Compound & Symmetry & System & Theory & Remark & Result & lab value \\
\hline
orthorhombic tungsten molybdenum oxide W2MoO9 & Cmmm, orthorhombic & uniaxial strain ∥ [001]: +3% & SevenNet-0 (machine-learned potential) & - & energy relative to the unstrained cell 20.74 meV/atom; uniaxial stress, positive in tension 14.90 GPa & - \\
cubic MgLa4Co intermetallic & F-43m, cubic & - & GGA-PBE & - & magnetic moment 0.0 μB per atom & - \\
RuCoPtSi6 & Imm2 & +0.5% biaxial strain in the (100) plane & GGA-PBE & - & longest distance from Ru to its first shell of neighbours 2.464 Å; strain normal to the (100) plane -0.645 % & - \\
CuPt-ordered In0.5Al0.5P & - & biaxially strained by -2.4% in the (0001) plane & GFN1-xTB (tight binding) & - & volume 23 Å³ per atom & - \\
Ta8Nb2C5 & C2/m & - & PET-OMat-S (machine-learned potential) & - & volume 14 Å³ per atom & - \\
tetragonal strontium calcium titanium oxide SrCaTi2O6 & P4mm, tetragonal & - & HSE03 & - & theoretical smallest direct gap 3.732 eV & - \\
Sn2GeSi & Pmm2 & -0.75% uniaxial strain along [100] & GGA-PBEsol & doubtful & density of states within about 0.2 eV of the Fermi level 0.083 states/eV per atom & - \\
rhombohedral zinc tin nitride (ZnSnN2) & R3m, rhombohedral & - & RPBE & - & formation energy 0.3 eV per atom & - \\
tetragonal Al2 As1 In1 N2 & I-4m2, tetragonal & in the unit cell of GaAl2N2As & DFT-LDA & - & density of states within about 0.2 eV of the Fermi level 0.157 states/eV per atom & - \\
monoclinic zirconium titanium palladium silicide ZrTi2PdSi4 & Pm, monoclinic & uniaxial strain ∥ [010]: +1.5% & GGA-PBEsol & - & lattice constant a 4.943 Å; lattice constant b 3.725 Å; lattice constant c 6.727 Å; density 5.440 g/cm³; mean distance to the nearest neighbour 2.484 Å; shortest distance from Ti to its first shell of neighbours 2.515 Å & - \\
rhombohedral Ge1 Mg2 O6 Sn1 & R3, rhombohedral & - & PBE+U+D3 & - & theoretical band gap 2.5 eV & - \\
rhombohedral Al1 As1 Ga3 P3 & R3m, rhombohedral & biaxially strained by +2% in the (0001) plane & GGA-PBEsol & - & strain normal to the (0001) plane -0.914 % & - \\
SiO2 & P213 & - & SCAN & - & electron effective mass 0.53 electron masses & SiO2 (amorphous): electron mass 0.5 m_e (film, tunnelling effective mass, thermally grown thin oxide, Fowler-Nordheim tunnelling) \\
Pd & Fm-3m & at 20 GPa & DFT-LDA & - & density of states within about 0.2 eV of the Fermi level 1.909 states/eV per atom; mean Fermi velocity 3.356 10⁵ m/s; Drude plasma energy (mean over directions) 8.283 eV; resistivity times mean free path, ρλ (mean over directions) 3.714 10⁻¹⁶ Ω m² & Pd (Fm-3m) at ambient pressure: plasma energy 5.67 eV (from infrared Drude fit, optical) \\
tetragonal Y2PtZn intermetallic & P4/mmm, tetragonal & - & GGA-PBEsol & without LO-TO splitting & highest zone-center phonon 188 cm⁻¹ & - \\
tetragonal Ga1 S1 Se1 Tl1 & P4/mmm, tetragonal & in the unit cell of TlInSSe & GGA-PBE & - & mean distance to the nearest neighbour 2.921 Å; mean distance from the Ga site to its 6 nearest neighbours 2.945 Å & - \\
trigonal C5 Ge1 Si5 Sn1 & P3m1, trigonal & - & MACE-MPA-0 (machine-learned potential) & - & formation energy 0.2 eV per atom & - \\
rhombohedral In5Sn intermetallic & R32, rhombohedral & biaxially strained by -1% in the (0001) plane & GGA-PBEsol & - & volume 26 Å³ per atom & - \\
tetragonal cesium scandium niobium oxide CsScNb2O7 & P4/mmm, tetragonal & - & MACE-MPA-0 (machine-learned potential) & without LO-TO splitting & highest zone-center phonon 868 cm⁻¹ & - \\
monoclinic Ge2 Ir1 Pt3 Si2 & Pm, monoclinic & biaxially strained by +3% in the (001) plane & LDA (VWN) & - & density of states within about 0.2 eV of the Fermi level 0.291 states/eV per atom & - \\
RuNbN2 & P3m1 & at 9 GPa & GGA-PBE & - & density of states within about 0.2 eV of the Fermi level 0.379 states/eV per atom; mean Fermi velocity 5.387 10⁵ m/s & - \\
Heusler TiAlRu2 & Fm-3m & - & GGA-PBEsol & - & volume 14 Å³ per atom & - \\
trigonal C1 Cl2 Co2 & P-3m1, trigonal & - & rVV10 & - & density of states within about 0.2 eV of the Fermi level 0.534 states/eV per atom; spin polarisation near the Fermi level -31.90 %; shear modulus (Hill average) 18.79 GPa; Young's modulus (Hill average) 51.12 GPa; elastic constant C11 154.5 GPa; elastic constant C12 95.18 GPa & - \\
hexagonal-diamond germanium & P63/mmc, hexagonal & - & DFT-LDA & - & density 5.427 g/cm³; mean distance to the nearest neighbour 2.431 Å; lattice constant a 3.963 Å; lattice constant c 6.535 Å; mean distance from the Ge site to its 4 nearest neighbours 2.435 Å & Ge (Fd-3m): density 5.36 g/cm³ (298 K); Ge (P63/mmc): a = 3.986, c = 6.577 Å (nanostructure, synchrotron X-ray diffraction) \\